First-principles data

At the HSE06 level, AuBaMgSi2 (space group No. 119) shows a calculated band gap of 0.0 eV. At the vdW-DF3-opt1 level, S2Se4Sn2Ta (space group No. 8) shows a calculated band gap of 0.0 eV. According to GLLB-SC, Ba3SSe2 (space group P-3m1) has a calculated band gap of 4.1 eV. At the r2SCAN level, Cu2ZnSi2 (space group C2/m) (+2% biaxial strain in the (001) plane) shows a calculated band gap of 0.0 eV. According to HSE06@PBE, N2O6Zn (space group No. 205) (under uniaxial strain of -2.4% in the [110] direction, other dimensions fixed) has a calculated band gap of 5.5 eV. According to DSH, Sn4H8N2S2 (space group C2/c) (+2% biaxial strain in the (001) plane, other dimensions held) has a calculated band gap of 3.7 eV. At the GW (G0W0@HSE06) level, Cs2HKO8Se2 (space group No. 12) shows a calculated band gap of 7.9 eV. According to BEEF-vdW, In2Ga2BAs5 (space group I-4m2) has a calculated band gap of 0.0 eV. At the HSE12 level, Ge4Lu3Sc (space group No. 8) (ε_biax = +2% in the (010) plane, all other strains zero) shows a calculated band gap of 0.0 eV. According to HSE06, Bi3CaFe3O12Ti (space group No. 146) has a calculated band gap of 3.1 eV. According to optB88-vdW, Cr5B3 (space group I4/mcm) (at 6 GPa) has a calculated band gap of 0.0 eV. Experiment gives Cr5B3 (I4/mcm) at ambient pressure a band gap of 0 eV (metallic, no gap). At the mTASK level, SSb2Se2 (space group No. 12) (at 0.5 GPa) shows a calculated band gap of 1.3 eV. Measurements on SSb2Se2 (alloy, Pnma) find a band gap of 1.25 eV (nanostructure, optical absorption).